Computed values

Hf2TaO6Br [Cmcm] / r²SCAN+rVV10 / crystal density 7.67 g/cm3 / energy relative to competing phases 94 meV/atom / crystal binding energy relative to isolated atoms 7.26 eV atom⁻¹
tetragonal B4 Ca1 Fe4 [P42/n] / DFT (PBE) / crystal density 5.45 g/cm3 / energy relative to competing phases -35 meV/atom / crystal binding energy relative to isolated atoms 5.54 eV atom⁻¹ / total density of states (TDOS) at E_F 0.25 per eV per atom
tetragonal gallium tantalate [I41/a] / hybrid DFT (HSE06) / calculated direct band gap 5.29 eV
Eu2Ni3Ir [P63/mmc] / DFT (r2SCAN) / total magnetic moment per atom 2.1 μB/atom
Fe4BeB [P4/mcc], transition: Curie / PBE linear response, mean field / mean-field Curie temperature from linear-response theory 1363 K
tetragonal As2 Be2 Li1 Na1 [P4/nmm] / r²SCAN+rVV10 / total magnetic moment per atom 0.0 μB/atom
orthorhombic Li1 O4 Rb2 V1 [Cmc21] / DFT (PBE) / mean atomic volume 18 Å³ per atom; vs measured: volume 17.05 Å³/atom (diffraction)
monoclinic Ni1 O5 P1 V1 [C2/c] / DFT (r2SCAN) / calculated band gap 0.5 eV
monoclinic B2 Bi1 O6 Sb1 [P21] / hybrid DFT (HSE06) / mean atomic volume 25 Å³ per atom
B14Se5 [Cm] / hybrid DFT (HSE06) / calculated direct band gap 3.11 eV
monoclinic Fe6 Ga6 Hf1 [C2/m], double counting: fixed, kelvin: 600 / PBEsol+DMFT at 600 K with a fixed double counting / smaller of the magnetic-ion shares of the valence and conduction band edge states in DMFT, taken as 0 when no gap exists or a wide band sets it 0.0 %
orthorhombic Au1 K3 Si4 [Pmmn] / DFT (PBE) / total magnetic moment per atom 0.0 μB/atom
rhombohedral Fe1 I1 K2 O6 [R-3m] / r²SCAN+U / maximum local magnetic moment 3.91 Bohr magnetons / magnetization 0.00 T / energetic preference for ferromagnetism over the lowest-lying alternative ordering -45 meV per magnetic atom
orthorhombic Ag1 Cu1 K2 O4 [Amm2] / DFT (r2SCAN) / G-modulus 17 GPa / Young's modulus (Y) 45 GPa
PbTiF6 [R-3], no spin / DFT (r2SCAN) / crystal density 5.91 g/cm3 / crystal binding energy relative to isolated atoms 4.88 eV atom⁻¹
tetragonal Br8 Li6 Pd1 [I4/mmm], no spin / DFT (r2SCAN) / mean atomic volume 22 Å³ per atom